Crystal & Symmetry & Case & Method & Remark & Result & lab value \\
\hline
GaGe$_2$Sb & No. 122 & - & r2SCAN+rVV10 & without scattering by electrons & lattice thermal conductivity κ$_a$ at room temperature from r2SCAN BTE calculations 21.52 W/m·K; κ$_{lat}$,b (300 K, BTE, r2SCAN) 21.52 W/m·K; lattice thermal conductivity along the c axis at room temperature (BTE, r2SCAN) 20.43 W/m·K; isotope-pure κ$_{ph}$ at room temperature, averaged over directions (BTE, r2SCAN) 21.97 W/m·K; r2SCAN Boltzmann-transport lattice thermal conductivity κ$_l$ along the best-conducting direction at room temperature 21.52 W/m·K & - \\
OsSe$_2$Th$_3$ & No. 12 & - & r2SCAN & - & mean atomic volume 27.6 Å^3/atom & - \\
Sn2Te3 & Pnma & (102) surface & r2SCAN & - & surface energy σ 0.13 J m-2 & - \\
Ba4As3 & I-43d & - & r2SCAN+rVV10 & - & ρ 5.28 g/cm³; ΔE vs. competing phases 42 meV per atom; cohesive energy (E$_{coh}$) 3.91 eV atom⁻¹; DOS(E$_F$) 1.16 per eV per atom & - \\
Zn4V2O9 & P21 & - & r2SCAN, of the electrons alone, at long wavelengths & - & birefringence δ 0.048; optical refractive index 2.066 & - \\
GaGeSc$_2$(001) slab & No. 38 & - & r2SCAN & - & surface energy σ 1.06 J m-2 & - \\
BrIn$_5$Se$_5$ & No. 31 & - & r2SCAN & - & mean atomic volume 27.6 Å^3/atom & volume 26.48 Å³/atom (diffraction) \\
CuGd$_3$O$_6$ & No. 2 & temperature: 300 & Boltzmann equation in r2SCAN+U & without scattering by spins & mean phonon thermal conductivity κ$_{ph}$ at room temperature calculated using r2SCAN with a Hubbard U correction 3.65 W/m·K; smallest principal value of the lattice thermal conductivity tensor at room temperature from the Boltzmann transport equation with r²SCAN+U 3.06 W/m·K; r2SCAN+U Boltzmann-transport phonon thermal conductivity anisotropy factor (highest/lowest direction) at room temperature 1.32 & - \\
Ni6AlTe2 & I4mm & - & r2SCAN+rVV10 & - & mean atomic volume 14.2 Å^3/atom & - \\
anorpiment (As$_2$S$_3$) & - & - & r2SCAN+rVV10 & - & ρ 3.31 g/cm³; ΔE vs. competing phases 6 meV per atom; cohesive energy (E$_{coh}$) 3.24 eV atom⁻¹ & As2S3 (orpiment, monoclinic, P21/c): density 3.46 g/cm³; As2S3 (phase not stated): cohesive energy 3.32 eV per atom (heats of formation) \\
YAlO3 & Pnma & - & MPB, on r2SCAN with the gap of HSE06 & - & shortest wavelength with anomalous dispersion in a waveguide 507 nm & - \\
O$_3$PbSn & No. 148 & - & HSE06+D3 & - & E$_f$ -1.49 eV atom⁻¹ & - \\
Sr2InF7 & P21/c & (102) surface & r2SCAN & - & surface energy σ 0.50 J m-2 & - \\
BCMo$_2$ & No. 63 & - & r2SCAN & - & ρ 8.63 g/cm³; ΔE vs. competing phases 63 meV per atom; cohesive energy (E$_{coh}$) 6.55 eV atom⁻¹; DOS(E$_F$) 0.36 per eV per atom & density 8.74 g/cm³ (from unit cell) \\
O$_4$PbZr & No. 18 & - & HSE06 & - & calculated E$_g$^dir 2.78 eV & - \\
Ag$_2$SeSnTe$_2$ & No. 36 & - & r2SCAN+rVV10 & - & net magnetization 0.00 μB per atom & - \\